{"formula": "Ti4CN3", "sg": "Cmmm", "case": "+1.6% uniaxial strain along [010]", "xc": "PBEsol", "volume [Å³ per atom]": 9.5}
{"formula": "Ge4Si3", "sg": "C2/m, monoclinic", "case": "at 1 gigapascals", "xc": "HSE06", "computed smallest direct gap [eV]": 1.577}
{"formula": "CsCl-type OSr", "xc": "PBEsol", "remark": "doubtful", "hole mass (harmonic mean over directions) [m_e]": 0.720}
{"formula": "monoclinic AgS2Sb", "sg": "C2/c, monoclinic", "case": "biaxially strained by +2.4% in the (100) plane", "xc": "r²SCAN", "longest distance from S to its first shell of neighbours [Å]": 2.638, "strain normal to the (100) plane [%]": -2.094}
{"formula": "orthorhombic AgCNS", "sg": "Pnnm, orthorhombic", "case": "+2% strain applied along the [001] axis", "xc": "r²SCAN", "computed smallest direct gap [eV]": 2.721}
{"formula": "C18H8N4O2", "sg": "C2/m, monoclinic", "xc": "rVV10", "volume [Å³ per atom]": 9.6, "measured": "volume 10.04 Å³/atom (296 K, diffraction)"}
{"formula": "S3Se3V2Zn2", "sg": "Pm, monoclinic", "xc": "r²SCAN", "remark": "doubtful: the result may have an error that comes from the set-up or the analysis", "mean distance from the Zn site to its first shell of neighbours [Å]": 2.731}
{"formula": "Zr2ReTe6", "sg": "C2/m", "xc": "rev-vdW-DF2", "mean distance from the Re site to its 6 nearest neighbours [Å]": 2.779}
{"formula": "ordered In0.2Sc0.8N", "sg": "I4/m, tetragonal", "case": "biaxially strained by -0.75% in the (001) plane", "xc": "optB88-vdW", "electron effective mass [electron masses]": 0.53}
{"formula": "Bi2Cs4KRb", "sg": "P-62m, hexagonal", "xc": "PBEsol", "density of states within about 0.4 eV of the Fermi level [states/eV per atom]": 0.752, "energy relative to the P-6m2 order [meV/atom]": -0.996}
{"formula": "As3O2PTe4", "sg": "Cm, monoclinic", "xc": "r²SCAN+D3(BJ)", "electron effective mass [electron masses]": 0.22}
{"formula": "trirutile-type Bi2MgO6", "xc": "r²SCAN", "lattice constant a [Å]": 4.846, "lattice constant c [Å]": 9.778, "density [g/cm³]": 7.786, "mean distance to the nearest neighbour [Å]": 2.085, "measured": "a = 4.826, c = 9.719 Å (powder)"}
{"formula": "Sr2Zn3Ge5", "sg": "P-4m2", "xc": "PBEsol", "remark": "doubtful", "density of states within about 0.2 eV of the Fermi level [states/eV per atom]": 0.338}
{"formula": "MgHg4Zn3Te8", "sg": "P3m1", "xc": "revM06", "computed band gap [eV]": 2.31}
{"formula": "Al4Co4NbTaTi2", "sg": "Cm, monoclinic", "xc": "SevenNet-l3i5 (machine-learned potential)", "formation energy [eV per atom]": -0.42}
{"formula": "Al4CdSb4Se", "sg": "R3m, rhombohedral", "xc": "SevenNet-0 (machine-learned potential)", "volume [Å³ per atom]": 30.0}